DFT results

With PET-OMat-S (machine-learned potential), we obtain for tetragonal La₂AuZn (space group P4/mmm) a lowest q = 0 optical phonon frequency ν_opt (minus sign if imaginary) of 57.61 cm-1.

With SevenNet-l3i5 (machine-learned potential), we obtain for MoSi2-type Hf2Cu (space group I4/mmm) (-1.6% biaxial strain in the (001) plane) a lowest q = 0 optical phonon frequency ν_opt (minus sign if imaginary) of 97.75 cm-1.

With MACE-MPA-0 (machine-learned potential), we obtain for TiMoSi2 (space group Pmm2) (+0.75% biaxial strain in the (001) plane) (remark: doubtful: it relaxed to a cell whose proportions differ from the given one's by over 8%) an E_strained − E_unstrained of 1.581 meV atom⁻¹ and an average of the two in-plane principal stresses (tension taken as positive) of 2.305 GPa.

With PET-OMAD-S (machine-learned potential), we obtain for rhombohedral AuAgZn₆ (space group R-3m) a ΔEf of -0.07 eV/atom.

Calculations on rhombohedral SnBi₂P₂I₂ (space group R3m) (at 6 GPa) with rev-vdW-DF2 yield an electronic density of states near the Fermi level (within about 0.2 eV) of 0.473 states/eV per atom.

Calculations on monoclinic Ag₂GeS₃ (space group Cc) with PBE yield a ΔEf of -0.23 eV/atom. As measured, Ag2GeS3 (Cmc21) has a formation enthalpy of -198 kJ/mol (298 K, EMF).

Calculations on trigonal PbCdSSe (space group P3m1) (+0.5% uniaxial strain along [11-20]) with HSE06@PBE yield a calculated band gap of 1.04 eV.

With EAM (force field), we obtain for B2 MgAg (space group Pm-3m) (-1.5% biaxial strain in the (001) plane) (remark: without LO-TO splitting) a highest-frequency Γ mode without LO–TO splitting of 244 cm-1.

With PBEsol, we obtain for rhombohedral Y₂Sc₂GaN₅ (space group R3m) a hole conductivity effective mass (directional harmonic mean) of 0.577 m_0.

With MACE-MPA-0 (machine-learned potential), we obtain for tetragonal Fe₅Co₄Pt (space group P4/mmm) a ΔEf of -0.06 eV/atom.

With LDA, we obtain for α-PbO2-type tin dioxide (-1% biaxial strain in the (010) plane) a volume of 11.8 Å3/atom. As measured, unstrained SnO2 (P42/mnm) has a volume of 11.97 Å³/atom (diffraction).

With LDA, we obtain for orthorhombic NbW₃Se₈ (space group Pmm2) an electronic density of states near the Fermi level (within about 0.4 eV) of 0.259 states/eV per atom.